Calculations on ordered Ba₀.₅Sr₀.₅SeO₃ (space group R3̄, rhombohedral) (uniaxial strain ∥ [11̄00]: +1.5%, transverse dimensions constant) with GGA-PBEsol (remark: without LO-TO splitting) yield a highest-frequency Γ mode without LO–TO splitting of 764 cm-1.

With MACE-MPA-0 (machine-learned potential), we obtain for cesium potassium tin oxide (CsKSn$_2$O$_3$) (space group C2, no. 5) a volume per atom of 26.1 Å³ per atom.

With HSE12s, we obtain for cadmium gallium fluoride (CdGaF$_6$) (space group R-3, no. 148) a theoretical band gap of 0.00 eV.

Calculations on LaY$_2$In intermetallic (space group P4/mmm, no. 123) with HSE yield a volume per atom of 31.6 Å³ per atom.

Calculations on Zn$_6$S$_3$Se$_2$Te (space group P3m1, no. 156) (+1.5% biaxial strain in (0001), no Poisson relaxation) with HSE (remark: without LO-TO splitting) yield a highest-frequency Γ mode without LO–TO splitting of 322 cm-1.

With r²SCAN, we obtain for barium zirconium platinum oxide (Ba$_2$ZrPtO$_6$) (space group Fm-3m, no. 225) (remark: doubtful) a directional harmonic mean hole mass ⟨1/m$_h$*⟩⁻¹ of 1.948 m0.

Calculations on L12 Ag$_3$In with r²SCAN yield a room-temperature resistivity of 5.8 μΩ cm.

With M05-2X, we obtain for strontium calcium lithium phosphide (SrCaLi$_2$P$_2$) (space group P-3m1, no. 164) a theoretical lowest direct bandgap of 4.328 eV.

With r²SCAN, we obtain for Hf$_2$V$_2$CN$_3$ (space group P4/mmm, no. 123) (remark: doubtful) a volume per atom of 10.7 Å³ per atom.

Calculations on Hf$_2$CSn (space group R-3m, no. 166) with r²SCAN yield a volume per atom of 17.5 Å³ per atom.

Calculations on Cu$_2$TeI$_6$ (space group R-3, no. 148) with rVV10 yield a formation energy from the elements of -0.46 eV per atom.

Calculations on calcium titanium nitride (CaTiN$_2$) (space group P4/nmm, no. 129) (at the lattice parameters of CaHfN$_2$) with r²SCAN yield a mean NN distance of 2.134 Å and a ⟨d⟩ from the Ti site to its 5 NNs of 2.053 Å.

Calculations on calcium gallium oxide (Ca$_3$Ga$_2$O$_6$) (space group I4/mmm, no. 139) with MACE-MPA-0 (machine-learned potential) yield a C44 of 56.26 GPa and a Hill-averaged Poisson ratio of 0.339.

With r²SCAN, we obtain for BaMg$_2$Cu$_2$ intermetallic (space group I4/mmm, no. 139) (under uniaxial strain of -0.75% in the [001] direction) an electronic density of states near the Fermi level (within about 0.2 eV) of 0.547 states/eV per atom.

Calculations on aluminum tantalum oxide (AlTaO$_4$) (space group F-43m, no. 216) with r²SCAN yield a formation energy from the elements of -3.07 eV per atom.

With rMS-RPBEl, we obtain for ordered Pd$_4$Te$_{0.5}$S$_{0.5}$ (space group P-4, no. 81) (biaxially strained by -2.4% in the (001) plane) an electronic density of states near the Fermi level (within about 0.2 eV) of 0.461 states/eV per atom.

Calculations on ordered Sn$_{0.6}$Si$_{0.3}$Ge$_{0.1}$ (space group R3m, no. 160) (at 3 GPa) with r²SCAN (remark: without LO-TO splitting) yield a highest-frequency Γ mode without LO–TO splitting of 382 cm-1.

With r²SCAN+D4, we obtain for gallium nitride (GaN) (space group R3m, no. 160) a volume per atom of 11.3 Å³ per atom. When GaN (P63mc) is measured, the volume is 11.52 Å³/atom (diffraction).

Calculations on Ni$_2$AuCd intermetallic (space group P4/mmm, no. 123) (under uniaxial strain of +0.5% in the [100] direction) with PET-MAD-S 1.6 (machine-learned potential) (remark: without LO-TO splitting) yield a highest-frequency Γ mode without LO–TO splitting of 224 cm-1.

Calculations on strontium yttrium scandium telluride (SrYScTe$_4$) (space group P2/m, no. 10) (+2.4% biaxial strain in (001), no Poisson relaxation) with GGA-PBEsol yield a lowest zone-center optical phonon frequency (negative if imaginary) of 45.85 cm-1.

Calculations on Ta$_2$Au$_2$In intermetallic (space group I4/mmm, no. 139) with GGA-PBEsol yield an electronic density of states near the Fermi level (within about 0.2 eV) of 0.859 states/eV per atom, a direction-averaged Drude plasma frequency of 5.319 eV, an ω$_p$ (basal plane) of 5.800 eV, a free-carrier plasma energy in the c direction of 4.195 eV, a ρ$_{0λ}$ averaged over transport directions of 8.921 10⁻¹⁶ Ω m² and a basal-plane ρλ of 7.623 10⁻¹⁶ Ω m².

Calculations on scandium indium calcium selenide (ScInCaSe$_3$) (space group Cmcm, no. 63) with GGA-PBEsol yield a formation energy from the elements of -1.28 eV per atom.

With GGA-PBEsol, we obtain for MgTiIrAl (space group F-43m) a volume per atom of 14.8 Å³ per atom.

Calculations on InCu$_2$SiS$_4$ (space group I-42m, no. 121) with rev-vdW-DF2 (remark: doubtful: it includes the strain energy of another functional's geometry) yield a formation energy from the elements of -0.51 eV per atom.

Calculations on VS$_2$IBr (space group P-1, no. 2) with rVV10 yield a conduction-band effective mass of 1.61 m0.

Calculations on zirconium iridium phosphide (ZrIrP) (space group F-43m, no. 216) with LDA yield a conduction-band effective mass of 0.24 m0.

Calculations on HgMg$_3$S$_2$Te$_2$ (space group P3m1, no. 156) with WC yield a directional harmonic mean hole mass ⟨1/m$_h$*⟩⁻¹ of 0.261 m0.

Calculations on barium zinc bismuth phosphide (Ba$_2$Zn$_4$Bi$_3$P) (space group C222, no. 21) with r²SCAN yield an electronic density of states near the Fermi level (within about 0.4 eV) of 0.297 states/eV per atom, a highest phonon frequency at q = 0 for the cell used in the calculation of 200.5 cm-1 and a mixing enthalpy with respect to I4/mmm BaZn$_2$Bi$_2$ and I4/mmm BaZn$_2$P$_2$ of 31.39 meV/atom.

With LDA, we obtain for Al$_3$P$_2$As (space group P3m1, no. 156) (at 2 GPa) a volume per atom of 20.4 Å³ per atom.

With GGA-PBEsol, we obtain for SrMg$_2$Rh intermetallic (space group R3m, no. 160) a formation energy from the elements of -0.19 eV per atom.

With r²SCAN, we obtain for Sr$_2$Ni$_4$Si$_3$Ge (space group Amm2, no. 38) an electronic density of states near the Fermi level (within about 0.4 eV) of 0.568 states/eV per atom, a highest phonon frequency at q = 0 for the cell used in the calculation of 353.2 cm-1 and a mixing enthalpy with respect to I4/mmm SrNi$_2$Si$_2$ and I4/mmm SrNi$_2$Ge$_2$ of -1.496 meV/atom.

Calculations on Al$_5$PAs$_2$Sb$_2$ (space group R3m, no. 160) with PET-MAD-S 1.6 (machine-learned potential) yield a C44 of 32.09 GPa, a Hill-averaged Poisson ratio of 0.264, a Vickers hardness (empirical model) of 5.242 GPa, a polycrystalline longitudinal sound velocity of 5.392 km s⁻¹, a S-wave velocity of the polycrystalline material of 3.054 km s⁻¹ and a Debye temperature Θ$_D$ from the average sound velocity of 346.0 K.